PBEsol run on FeSi (No. 216) finished: density of electronic states g(E) within roughly 0.2 eV on either side of the Fermi level = 1.527 states/eV per atom, mean carrier speed at the Fermi energy = 1.970 10⁵ m/s, spin polarisation of the electronic states near the Fermi level = -71.21 %, largest atomic spin magnetic moment = 1.109 Bohr magnetons, energy per atom referenced to the P213 structure = 1398 meV atom⁻¹
PET-OMat-S (machine-learned potential) run on Al₃BN₄ (No. 215), +2.4% biaxial strain in the (001) plane finished: E_strained − E_unstrained = 12.05 meV atom⁻¹, average in-plane stress (tensile positive) = 8.077 GPa
MACE-MPA-0 (machine-learned potential) run on rutile-type SiO₂, -2.4% uniaxial strain along [110] finished: cell volume per atom = 8.0 A^3/atom [measured: unstrained SiO2 (P42/mnm): volume 7.79 Å³/atom (diffraction)]
PBE+U run on K₂Ni₂O₃F₂ (No. 12) finished: E_f = -1.67 eV atom⁻¹